First-principles data

formula, symmetry, system, theory, remark, result, experiment
H4MnSb3NS6, #146, keeping the H4MnAs3NS6 lattice, PBEsol+DMFT, -, largest lasting moment of a d shell in the paramagnet 4.798 μB; largest instantaneous moment of a d shell 4.820 μB, -
NiSr3N2O, #123, -0.75% equibiaxial strain in (001), hybrid DFT (HSE06), -, net magnetic moment 0.00 μB/atom, -
chalcopyrite silver gallium diselenide, #122, P = 2 GPa, hybrid DFT (HSE06), -, volume 24.2 Å³/atom, AgGaSe2 (I-42d) at ambient pressure: volume 24.26 Å³/atom (diffraction)
V2MoS8 (vanadium molybdenum sulfide), #35, P = 1.5 GPa, r2SCAN+D3(BJ), -, density of states within about 0.4 eV of the Fermi level 0.313 states/eV per atom, -
Au4InSb3 (gold indium antimonide), #65, -0.75% equibiaxial strain in (010), MACE-MPA-0 (machine-learned potential), -, "energy relative to the unstrained cell 1.193 meV/atom; mean in-plane stress, positive in tension -1.094 GPa", -
SnRb2ClBr5, #107, -, DFT (r2SCAN), doubtful, hole mass (harmonic mean over directions) 1.151 m_e, -
Li7NbO6, R3, -, DFT (r2SCAN), -, lattice constant a 5.510 Å; lattice constant c 14.56 Å; density 3.091 g/cm³; mean distance to the nearest neighbour 1.912 Å, -
Pd-Au-In compound PdAuIn3, #10, -, DFT (r2SCAN), -, lattice constant a 5.634 Å; lattice constant b 4.618 Å; lattice constant c 8.141 Å; density 10.16 g/cm³; mean distance to the nearest neighbour 2.760 Å; β of the conventional cell 91.00 °, -
RhPt3, Pm-3m, +1.2% biaxial strain in the (001) plane, DFT (r2SCAN), without LO-TO splitting, highest zone-center phonon frequency 201 cm-1, -
CoB2SnO6, R-3, -, hybrid DFT (HSE06), -, largest spin moment on one atom 2.753 μB, -
SrVF6, R-3m, -, hybrid DFT (HSE06), -, volume 13.0 Å³/atom, -
indium trichloride (InCl3), -, "free-standing 2D crystal, keeping the InBr3 lattice", hybrid DFT (HSE06), -, ionization energy 9.24 eV, -
vanadium trifluoride (VF3), -, free-standing 2D crystal, hybrid DFT (HSE06), "doubtful: the cells may be in different spin or electronic states, so their differences needn't come from the stated change", calculated band gap 0.00 eV, -
C10H8BrP3O2, #11, -, DFT (LDA), -, hole mass (harmonic mean over directions) 3.469 m_e, -
Hf-Ru-Al compound HfRu5Al4, #123, P = 5 GPa, LAK, -, density of states within about 0.2 eV of the Fermi level 0.671 states/eV per atom, -
La2CrAlO6 (lanthanum chromium aluminum oxide), #123, -, DFT-PBEsol, not the ground state, bulk modulus 207 GPa, -
B-tantalum(V) oxide, #15, +1.5% equibiaxial strain in (001), hybrid DFT (HSE06), -, calculated band gap 4.55 eV, "unstrained Ta2O5 (Amm2): band gap 4.0 eV (powder, diffuse reflectance)"
6H-ZnS, P63mc, -, DFT (LDA), -, calculated band gap 1.98 eV, band gap 3.84 eV (6H)
Ta-Ni compound TaNi, #62, -, PET-OMat-S (machine-learned potential), -, bulk modulus 200 GPa, -
AgCu7, P-6m2, -, DFT-PBEsol, -, volume 13.3 Å³/atom, -
TaCoGe, F-43m, -, DFT (r2SCAN), -, lattice constant a 5.664 Å; density 11.42 g/cm³; mean distance to the nearest neighbour 2.453 Å, -
FeRh3Al2, P4/mmm, -2.4% biaxial strain in the (001) plane, DFT (LDA), "doubtful: differences from other cells or methods may come from unequal k-meshes, smearings or other settings", magnetocrystalline anisotropy (positive for an easy axis) 0.014 meV/atom; magnetocrystalline anisotropy per volume (positive for an easy axis) 0.182 MJ/m³, -
Sc2PSe, Pmmn, +0.75% biaxial strain in the (001) plane, PET-OMat-S (machine-learned potential), -, "energy relative to the unstrained cell 1.187 meV/atom; mean in-plane stress, positive in tension 1.270 GPa", -
Co-Al-Ni compound Co2Al3Ni3, #6, -, r2SCAN+rVV10, doubtful: it includes the strain energy of another functional's geometry, formation energy -0.35 eV/atom, -
In4CdP4S, #160, -, hybrid DFT (HSE06), -, lattice constant a 4.169 Å; lattice constant c 51.17 Å; density 4.707 g/cm³; mean distance to the nearest neighbour 2.532 Å; shortest distance from In to its first shell of neighbours 2.502 Å; longest distance from In to its first shell of neighbours 2.575 Å, -
Sc2Y2GaN5 (scandium yttrium gallium nitride), #166, -, PBEsol0, -, calculated band gap 1.90 eV, -
Nb-Ru-Co-Pt compound NbRuCoPt, #47, -, BEEF-vdW, -, density of states within about 0.2 eV of the Fermi level 0.752 states/eV per atom; mean Fermi velocity 3.702 10⁵ m/s, -
TiGe2O6, P-31m, on the lattice of ZrGe2O6, hybrid DFT (HSE06), -, calculated band gap 3.43 eV, -
Pt3S2Se2Te2, #156, -, HSE06+D3(BJ), -, density of states within about 0.2 eV of the Fermi level 0.271 states/eV per atom, -
LaPb2BiO6 (lanthanum lead bismuth oxide), #148, -, DFT (LDA), doubtful: it includes the strain energy of another functional's geometry, formation energy -1.69 eV/atom, -
CsKCu2C4, P4/mmm, -, DFT-PBEsol, doubtful, hole mass (harmonic mean over directions) 0.966 m_e, -
Rb2TeO2F4, #87, "ε_[100] = -2.25%, uniaxial", DD-r2SCANH, -, calculated band gap 8.72 eV, -